C₂Si₃ (Cm, monoclinic) ([100] axis strained uniaxially by -2.4%) was studied in Tersoff (force field), where its volume equals 11.8 Å³ per atom.
CoAl (C2/m, monoclinic) ((010) biaxial strain, ε = +2%) was studied in PET-OMat-S (machine-learned potential), where its volume equals 12.4 Å³ per atom.
Within r2SCAN meta-GGA, Co2InSb (P21) (-0.75% uniaxial strain along [001]) is found to have a volume of 15.3 Å³ per atom.
ZrTa4C5 (C2/m) was studied in DFT (PBE), where its volume equals 11.5 Å³ per atom.
YLu₂F₉ (P-3m1, trigonal) was studied in SevenNet-l3i5 (machine-learned potential), where its volume equals 14.3 Å³ per atom.
CuPt-ordered In₂AsSb ((10-10) biaxial strain, ε = +0.5%) was studied in DFT (PBEsol), where its volume equals 31.6 Å³ per atom.
KBiZr₂O₆ (Pmm2, orthorhombic) was studied in MACE-MPA-0 (machine-learned potential), where its volume equals 15.1 Å³ per atom.
Within DFT (PBEsol), HfZr2TiN4 (Pmm2) is found to have a volume of 11.1 Å³ per atom.
Within PBEsol+U, gamma-CuI (F-43m) (at 4 GPa) is found to have a volume of 25.0 Å³ per atom. In the lab, CuI (F-43m) at ambient pressure shows a volume of 29.08 Å³/atom (diffraction).
Within PET-OMAD-S (machine-learned potential), bcc Sr is found to have a volume of 51.1 Å³ per atom. Measurements on Sr (Fm-3m) find a volume of 56.32 Å³/atom (diffraction).
HfPd5 (F-43m) (at 10 GPa) was studied in DFT (PBE), where its volume equals 15.6 Å³ per atom.
Pt₃PdGeSi₃ (Pm, monoclinic) was studied in r2SCAN meta-GGA, where its volume equals 15.4 Å³ per atom.
TiMo₂ReSe₈ (P-6m2, hexagonal) was studied in DFT-LDA, where its volume equals 19.5 Å³ per atom.
Hg₆S₃SeTe₂ (P3m1, trigonal) was studied in DFT (PBEsol), where its volume equals 29.0 Å³ per atom.
Within DFT (PBEsol), KNCO (R3m, rhombohedral) is found to have a volume of 19.7 Å³ per atom.
GeSi5 (Imm2) (+2% uniaxial strain along [001]) was studied in Tersoff (force field), where its volume equals 20.6 Å³ per atom.